Li2RuBr6 in R-3 | revTPSS | largest single-site spin moment (m_max) 1.392 μB
Ru7Ta in Fm-3m, cubic | SevenNet-0 (machine-learned potential) | lowest zone-center optical phonon frequency (negative if imaginary) -72.83 cm^-1
Al3Ta5 in I4/mcm, tetragonal, using the Ta5Ga3 cell parameters | SG4 (remark: doubtful: the average over energy may be far from the value at the Fermi level itself, and can even change the other way) | density of states within about 0.4 eV of the Fermi energy 0.667 states/eV per atom
Au2InLa4Rh in R-3m, rhombohedral, 4.5 GPa | DFT (r2SCAN) | average volume per atom 25.2 Å³/atom
Ir2Rh2Y3Zr in P4mm, tetragonal | SCAN | density of states within about 0.2 eV of the Fermi energy 0.464 states/eV per atom
La2YIn3S6 in C2/m, +1.5% biaxial strain in the (010) plane | DFT (r2SCAN) (remark: doubtful) | electron band mass 0.99 m_e
Pt2Si3 in P63/mmc, hexagonal, 4 GPa | M06-SX | calculated band gap Eg 0.00 eV
hexagonal diamond Si in P63/mmc, hexagonal, shear strain of +2.25% between the [11-20] and [0001] directions | DFT (r2SCAN) | direction-averaged hole mass mh (harmonic mean) 0.269 m_e | strain energy per atom 1.706 meV per atom | shear stress σs 1.205 GPa [measured: unstrained Si (Fd-3m): hole mass = 0.52 m_e (density-of-states, heavy and light bands, split-off band excluded)]
Cd4Pb2Se3Te3 in Cm, monoclinic, 4.5 GPa | PBEsol+D3(BJ) | electron band mass 0.28 m_e
AuCd2 in Immm | DFT (r2SCAN) | average volume per atom 19.9 Å³/atom
PZr4 in Pm-3m, cubic | DFT (r2SCAN) | average volume per atom 23.7 Å³/atom
N8Nb3Rb4Ta in P-4, tetragonal | hybrid DFT (HSE06) | calculated band gap Eg 2.91 eV
AlO2SY in P4mm, tetragonal | DFT (PBEsol) | θD^el 553.6 K
InVO4 in Cmcm, at 10 GPa | DSH | calculated band gap Eg 6.32 eV
F5LuMg in C2/c, monoclinic | PET-OMat-S (machine-learned potential) (remark: without LO-TO splitting) | top zone-centre optical mode 563 cm^-1
As4GaIn5Sb2 in Pmm2, orthorhombic | PET-MAD-S 1.6 (machine-learned potential) | VRH shear modulus G 25.08 GPa | Hill Young's modulus EH 64.76 GPa | VRH Poisson's ratio 0.291 | theoretical Vickers hardness (Hv, empirical model) 3.787 GPa | longitudinal acoustic velocity (polycrystalline average) 3.909 km/s | S-wave velocity of the polycrystalline material 2.122 km/s
C5HfMo2Si2 in P3m1, trigonal | PET-OMAD-S (machine-learned potential) | VRH shear modulus G 79.60 GPa | Hill Young's modulus EH 210.2 GPa | second-order elastic constant C11 336.5 GPa | second-order elastic constant C12 190.4 GPa | second-order elastic constant C13 103.2 GPa | second-order elastic constant C33 306.6 GPa
AlCrHfRu in F-43m, cubic, biaxially strained by +0.8% in the (111) plane | DFT (PBEsol) | largest single-site spin moment (m_max) 2.769 μB | strain energy per atom 2.116 meV per atom | avg. in-plane stress (+ = tension) 2.889 GPa
Ba2BiO6Ta in C2/m, monoclinic, uniaxially strained by +2% along [100] | hybrid DFT (HSE06) | calculated band gap Eg 3.53 eV [measured: Ba2BiO6Ta (R-3): band gap = 3.2 eV (film, 40 nm, optical absorption)]
W2Mo2Se3Te5 in Cm, at 8 GPa | r2SCAN+rVV10 | calculated band gap Eg 0.52 eV
Al5BiN2P2 in I-4m2, tetragonal | vdW-DF3-opt1 (remark: doubtful: it includes the strain energy of another functional's geometry) | ΔHf -0.56 eV per atom
Br2Sn in Pnma, orthorhombic, uniaxial ε_[001] = +3%, ε⊥ = 0 | GW (G0W0@r2SCAN) | calculated direct band gap 3.652 eV [measured: unstrained Br2Sn (Pnma): band gap = 3.4 eV]
YInCl6 in C2 | HLE17 | strong-absorption edge at α = 10 × 10⁴ cm⁻¹ 4.492 eV | optical reflectivity at a wavelength of 589 nm 8.060 % | index of refraction at 589 nm 1.793 | imaginary refractive index (589 nm) 0.000 | index of refraction at 193 nm 2.344 | imaginary refractive index (193 nm) 1.027
BaLuO6I in P312 | WC | average volume per atom 16.8 Å³/atom
K3LuMn2O7 in P63/mmc, hexagonal | DFT (r2SCAN) | largest single-site spin moment (m_max) 2.800 μB
CH4N2S in P21/c, monoclinic, 2 GPa | HSE06+D3 | average volume per atom 10.6 Å³/atom [measured: CH4N2S (P21/c) at ambient pressure: volume = 11.88 Å³/atom (diffraction)]
AgLa2Sm in I4/mmm, tetragonal | DFT (r2SCAN) (remark: not the ground state) | total magnetic moment per atom 1.95 Bohr magnetons per atom
SrZn2PbTe4 in P2/m | SevenNet-l3i5 (machine-learned potential) | ΔHf -0.58 eV per atom
CrN3VZr in P3m1, trigonal, biaxially strained by -0.75% in the (0001) plane | DFT (PBEsol) | relative change in the (0001) interplanar spacing 0.657 %
MnNa2S4Sn in I-4, tetragonal | DFT (r2SCAN) | average volume per atom 25.3 Å³/atom
LT-GePtTi | MS2 | direction-averaged hole mass mh (harmonic mean) 0.646 m_e
C4H12Al2B12Cl12 in P21/c, monoclinic, 2 GPa | r2SCAN+D4 | calculated band gap Eg 3.44 eV